DFT results

According to PBE+D3(BJ), NbW3SSe7 (P3m1) has a volume of 19.8 A^3/atom.
When SnO (P4/nmm) is measured, the volume is 17.48 Å³/atom (diffraction). According to PBE+D3(BJ), alpha-SnO (P4/nmm) has a volume of 17.3 A^3/atom.
Measurements on GaTe (C2/m) find a volume of 29.94 Å³/atom (diffraction). According to LDA, hexagonal GaTe (P63/mmc) has a volume of 29.3 A^3/atom.
According to PBE, KTi2TaO6 (P4mm) (at 5 GPa) (remark: not the ground state) has a volume of 12.3 A^3/atom.
At the PBEsol level, strontium lanthanum gallate (SrLaGaO4) (I4mm) ((100) in-plane biaxial strain of -1%) shows a volume of 13.0 A^3/atom.
According to MACE-MPA-0 (machine-learned potential), L12 PdAu3 has a volume of 17.3 A^3/atom.
Experiment gives Sn3PO4F3 (R3) a volume of 17.34 Å³/atom (diffraction). According to vdW-DF-cx, Sn3PO4F3 (R3) has a volume of 15.9 A^3/atom.
At the PBE level, Pb2ZrNbO6 (Fm-3m) shows a volume of 14.1 A^3/atom.